With HSEsol, we obtain for c-ZrO2 a computed smallest valence-to-conduction band gap at the same k-point of 5.414 eV. When ZrO2 (monoclinic, P21/c) is measured, the smallest direct gap is 5.3 eV (electron energy loss spectroscopy).
With HSE06, we obtain for Ag2SrS2 in P-3m1, No. 164 a computed smallest valence-to-conduction band gap at the same k-point of 1.789 eV.
Calculations on BaSrTi2O6 in Imm2 with HSE06 yield a computed smallest valence-to-conduction band gap at the same k-point of 3.445 eV. In the lab, BaSrTi2O6 (alloy, Pm-3m) shows a smallest direct gap of 3.96 eV (film, optical transmittance).
With B1WC, we obtain for Au2SiSe3 in Cmc21, No. 36 (using the Ag2SiSe3 cell parameters) a computed smallest valence-to-conduction band gap at the same k-point of 2.383 eV.
Calculations on ZrSe3 in P21/m, No. 11 with HSE03 yield a computed smallest valence-to-conduction band gap at the same k-point of 1.195 eV.
Calculations on ZnTe ([110]–[001] shear strain: +1.12%) with HSE06 yield a computed smallest valence-to-conduction band gap at the same k-point of 2.109 eV, a directional harmonic mean hole mass ⟨1/m_h*⟩⁻¹ of 0.233 m₀, a strain energy per atom of -0.083 meV/atom and a τ of 0.345 GPa. Experiment gives unstrained ZnTe (sphalerite, F-43m) a band gap of 2.2 eV. Experiment gives unstrained ZnTe (zincblende, F-43m) a hole mass of 0.65 m_e (300 K).
With HSE06, we obtain for InGaTe2 in I222 (at 1 GPa) a computed smallest valence-to-conduction band gap at the same k-point of 0.319 eV.
With r²SCAN-L, we obtain for ZnCd2S3 in I4/mmm, No. 139 a computed smallest valence-to-conduction band gap at the same k-point of 1.298 eV.
Calculations on InSe in C2/m, No. 12 (+2% strain along [100], no Poisson relaxation) with HISS yield a computed smallest valence-to-conduction band gap at the same k-point of 2.251 eV. In experiments on unstrained InSe (rhombohedral, R3m), the smallest direct gap is 1.35 eV.
Calculations on ordered PbS0.25Te0.75 in R-3m, No. 166 ((0001) in-plane biaxial strain of +1.5%) with SCAN yield a computed smallest valence-to-conduction band gap at the same k-point of 0.609 eV.
Calculations on C7H7N5O2S in P-1 (at 1.5 GPa) with HSE06+D3(BJ) yield a computed smallest valence-to-conduction band gap at the same k-point of 4.793 eV.
Calculations on C12H10O2 in P21/c with HSE06+D3 yield a computed smallest valence-to-conduction band gap at the same k-point of 3.374 eV.
With r²SCAN, we obtain for VNa2RbO4 in I-42m, No. 121 a computed smallest valence-to-conduction band gap at the same k-point of 4.238 eV.
Calculations on CoKCs2C6N6 in Fm-3m, No. 225 with rSCAN yield a computed smallest valence-to-conduction band gap at the same k-point of 4.913 eV.
With r²SCAN0, we obtain for PdSrF6 in R-3m, No. 166 a computed smallest valence-to-conduction band gap at the same k-point of 5.326 eV.
With HSE06+D3(BJ), we obtain for C2N2Se3 in Pnma, No. 62 (at p = 3 GPa) a computed smallest valence-to-conduction band gap at the same k-point of 2.775 eV.